TM run on trigonal Cd4Hg2STe5 (P3m1), -2% biaxial strain in the (0001) plane finished: volume = 32 Å³/atom
PBEsol run on trigonal indium antimonide In3Sb2 (P-3m1) finished: volume = 30 Å³/atom
HSE06 run on trigonal magnesium cadmium zinc selenide Mg2CdZn3Se6 (P3m1) finished: volume = 20 Å³/atom
r²SCAN-L run on MnP-type tungsten phosphide (Pnma), -1% biaxial strain in the (010) plane finished: volume = 15 Å³/atom [measured: unstrained WP (Pnma): volume 14.39 Å³/atom (diffraction)]
vdW-DF run on tetragonal intermetallic RhAu (I41/amd) finished: volume = 17 Å³/atom
MACE-MPA-0+D3(BJ) (machine-learned potential) run on tetragonal Bi2Cu2O2SSe (P4mm) finished: volume = 16 Å³/atom
rigid-ion Morse (force field) run on rhombohedral calcium zirconate (CaZrO3) (R-3c) finished: volume = 13 Å³/atom [measured: CaZrO3 (Pm-3m): volume 12.99 Å³/atom (diffraction)]
LDA run on orthorhombic lanthanum monoxide (LaO) (Fddd) finished: volume = 24 Å³/atom
r²SCAN+rVV10 run on monoclinic tin titanium telluride Sn2TiTe6 (C2/m) finished: volume = 31 Å³/atom
AM05 run on cubic intermetallic ScZrRuIr (F-43m) finished: volume = 17 Å³/atom
r2SCAN run on triclinic AlSeTe3TlZn (P1) finished: volume = 31 Å³/atom
HSE12s run on NiAl2 (Cmcm) finished: volume = 13 Å³/atom